formula	space group	method	atomic volume [Å³ per atom]	expt.
monoclinic UCdPb2O6	P2_1/c	r2SCAN	15.4	-
orthorhombic AlAsO4	Cmmm	r2SCAN	8.9	AlAsO4 (P3121): volume 13.63 Å³/atom (293 K, diffraction)